Computed values

[HSE06+D3(BJ)] Hf2TiS4Se2 [Cm]: calculated band gap = 0.88 eV
[HSE06+D3(BJ)] monoclinic CuSF [C2/m, #12]: calculated band gap = 0.00 eV
[HSE06] tetragonal Li2CdSiTe4 [I-42m, #121]: calculated band gap = 2.12 eV
[rev-vdW-DF2] monoclinic PdTa2Se6 [C2/m, #12], at the lattice parameters of PdV2Se6: calculated band gap = 0.00 eV; vs experimental value: unstrained PdTa2Se6 (C2/m): band gap = 0 eV (a metal, no gap)
[r2SCAN+rVV10] MnIrPt6 [I4/mmm], +1.2% biaxial strain in the (001) plane: calculated band gap = 0.00 eV
[HSEsol] monoclinic C2H4P4 [Cc, #9]: calculated band gap = 3.02 eV
[MS-PBEl] trigonal Ti3S4Te2 [P-3m1, #164]: calculated band gap = 0.00 eV
[MS-B86bl] trigonal In3AlNSb3 [P3m1, #156]: calculated band gap = 0.00 eV
[vdW-DF3-opt2] tetragonal ZnTa4In5 [P4/mmm, #123]: calculated band gap = 0.00 eV
[HSE06] trigonal TiSnPtSe6 [P312, #149], external pressure of 2 GPa: calculated band gap = 0.50 eV
[PBEsol+D3(BJ)] triclinic C2H4FNS [P-1, #2], external pressure of 1 GPa: calculated band gap = 2.63 eV
[LDA] PSF3 [Pmn21]: calculated band gap = 4.32 eV
[MS1] tetragonal V3PdCu [I4mm, #107], -3% biaxial strain parallel to (001): calculated band gap = 0.00 eV
[rVV10] monoclinic C28H10F8Te4 [P21/c, #14]: calculated band gap = 1.19 eV
[PBEsol] monoclinic Cs3RhF6 [C2/m, #12], uniaxial strain ε = +2% along [010]: calculated band gap = 2.03 eV
[HSE06] hexagonal Sc3SnN2 [P63/mmc, #194]: calculated band gap = 0.00 eV
[HSE06] monoclinic Sr2Ca2MgCdP4 [Cm, #8], uniaxial strain ε = +2% along [100]: calculated band gap = 1.83 eV
[HSE06] monoclinic CuAgIn2S3Te [Cm, #8]: calculated band gap = 0.89 eV
[SG4] trigonal Ga3B5N7P [P3m1, #156]: calculated band gap = 0.22 eV
[r²SCAN] rhombohedral InCdSb [R3m, #160]: calculated band gap = 0.00 eV
[WC] rhombohedral Rb2Au6SnSi [R3m, #160]: calculated band gap = 0.00 eV
[vdW-DF-cx] monoclinic Ga4Te2SeS [Pm, #6]: calculated band gap = 0.49 eV
[PBEsol+D3(BJ)] monoclinic SnTeS4 [P2/m, #10], shear strain of +1.5% between the [100] and [010] directions: calculated band gap = 0.66 eV
[HSE06] orthorhombic Mo3CAs [Cmcm, #63], +1% biaxial strain parallel to (001): calculated band gap = 0.00 eV